{"formula": "ordered Mg₀.₅Zn₀.₅SiO₃", "sg": "Cm, monoclinic", "case": "[010] axis strained uniaxially by -1%", "xc": "PET-OMat-S (machine-learned potential)", "atomic volume [Å³ per atom]": 10.6}
{"formula": "ordered Hg₀.₈Zn₀.₂S", "sg": "R3m, rhombohedral", "xc": "Stillinger-Weber (force field)", "atomic volume [Å³ per atom]": 23.9}
{"formula": "CuMgP", "sg": "P6̄2m, hexagonal", "xc": "PBE", "atomic volume [Å³ per atom]": 14.9}
{"formula": "Cu₄SiCO₆", "sg": "C2, monoclinic", "case": "under 8 GPa", "xc": "PBE", "atomic volume [Å³ per atom]": 12.7}
{"formula": "TaSSe", "sg": "P6̄m2, hexagonal", "xc": "PBE+D3(BJ)", "atomic volume [Å³ per atom]": 20.1}
{"formula": "dicobalt phosphide", "sg": "Fm3̄m, cubic", "xc": "optB86b-vdW", "atomic volume [Å³ per atom]": 11.3, "expt.": "Co2P (Pnma): volume 10.92 Å³/atom (diffraction)"}
{"formula": "Al₄AgRhRu₂", "sg": "R3̄m, rhombohedral", "xc": "LDA", "atomic volume [Å³ per atom]": 13.4}
{"formula": "potassium tantalum oxide", "sg": "Cmcm, orthorhombic", "xc": "r2SCAN", "atomic volume [Å³ per atom]": 20.0, "expt.": "KTaO3 (Pm-3m): volume 12.69 Å³/atom (298 K, diffraction)"}
{"formula": "CsCl-type AgMg", "case": "[110] axis strained uniaxially by +3%", "xc": "r2SCAN", "atomic volume [Å³ per atom]": 18.2, "expt.": "unstrained AgMg (Pm-3m): volume 18.00 Å³/atom (diffraction)"}
{"formula": "NiAgSrAs₂", "sg": "I4̄m2, tetragonal", "case": "+2% (001) biaxial strain", "xc": "PBEsol", "atomic volume [Å³ per atom]": 19.5}
{"formula": "B2NP", "sg": "Cm", "xc": "PBE+D3", "atomic volume [Å³ per atom]": 9.8}
{"formula": "Ba3ZrSn2O9", "sg": "P-3m1", "xc": "PBEsol", "atomic volume [Å³ per atom]": 14.3}
{"formula": "Sn₃CGe₂", "sg": "I4̄m2, tetragonal", "xc": "PBE", "atomic volume [Å³ per atom]": 24.8}
{"formula": "Pd₃Mg₃As₄", "sg": "P4̄3m, cubic", "xc": "MACE-MPA-0 (machine-learned potential)", "atomic volume [Å³ per atom]": 21.5}
{"formula": "HfZrAl6", "sg": "I4mm", "xc": "PBEsol", "atomic volume [Å³ per atom]": 16.9}
{"formula": "Ag3AuCu2Sn2", "sg": "Pm", "case": "+3% biaxial strain in the (010) plane", "xc": "PBEsol", "atomic volume [Å³ per atom]": 17.4}
{"formula": "GST124", "sg": "I4̄m2, tetragonal", "xc": "PET-MAD-S 1.6 (machine-learned potential)", "atomic volume [Å³ per atom]": 31.8}
{"formula": "cuprous aluminum chloride", "sg": "Cmmm, orthorhombic", "case": "under 6 GPa", "xc": "PBEsol", "atomic volume [Å³ per atom]": 17.9, "expt.": "CuAlCl4 (Pna21) at ambient pressure: volume 25.06 Å³/atom (293 K, diffraction)"}
{"formula": "ordered Sn₀.₅Ge₀.₅Sb₂Te₄", "sg": "R3̄m, rhombohedral", "case": "under 4.5 GPa", "xc": "LDA", "atomic volume [Å³ per atom]": 28.1}
{"formula": "trigonal Se", "sg": "P3221", "case": "-1.2% biaxial strain in the (0001) plane", "xc": "r²SCAN+rVV10", "atomic volume [Å³ per atom]": 26.3, "expt.": "unstrained Se (P3121): volume 26.10 Å³/atom (diffraction)"}
{"formula": "Nb₃Ta₂TiN₆", "sg": "P3m1, trigonal", "case": "+0.8% (0001) biaxial strain", "xc": "r2SCAN", "atomic volume [Å³ per atom]": 10.8}
{"formula": "Zn₃SnO₄", "sg": "P4/mmm, tetragonal", "xc": "MACE-MPA-0 (machine-learned potential)", "atomic volume [Å³ per atom]": 12.2}
{"formula": "Mn", "sg": "Im-3m", "xc": "LDA", "remark": "not the ground state; doubtful", "atomic volume [Å³ per atom]": 10.1, "expt.": "Mn (I-43m): volume 12.21 Å³/atom (298 K, diffraction)"}
{"formula": "PdPtS2", "sg": "P-3m1", "xc": "PBEsol", "atomic volume [Å³ per atom]": 16.0}
{"formula": "Mo2S3Se", "sg": "P3m1", "case": "-3% uniaxial strain along [0001]", "xc": "PET-MAD-S 1.6+D3(BJ) (machine-learned potential)", "atomic volume [Å³ per atom]": 17.9}
{"formula": "KLiO8I2", "sg": "R-3m", "xc": "PBEsol", "atomic volume [Å³ per atom]": 16.0}
{"formula": "TiLa₂CaO₆", "sg": "P2₁/c, monoclinic", "case": "[010] axis strained uniaxially by -1.5%", "xc": "MACE-MPA-0 (machine-learned potential)", "atomic volume [Å³ per atom]": 13.7}
{"formula": "ordered Ba₀.₅Sr₀.₅ZrO₃", "sg": "Fm3̄m, cubic", "xc": "PBE", "atomic volume [Å³ per atom]": 14.8}
{"formula": "GaBC", "sg": "P6̄m2, hexagonal", "xc": "PET-OMat-S (machine-learned potential)", "atomic volume [Å³ per atom]": 10.8}
{"formula": "Ag₄NaSb₂", "sg": "R3̄m, rhombohedral", "xc": "PET-OMat-S (machine-learned potential)", "atomic volume [Å³ per atom]": 23.5}
{"formula": "manganese metagermanate ilmenite", "case": "under 20 GPa", "xc": "r2SCAN", "atomic volume [Å³ per atom]": 9.6, "expt.": "MnGeO3 (Pbca) at ambient pressure: volume 12.07 Å³/atom (diffraction)"}
{"formula": "CuTa₂", "sg": "P4/mmm, tetragonal", "xc": "PET-OMat-S (machine-learned potential)", "atomic volume [Å³ per atom]": 18.1}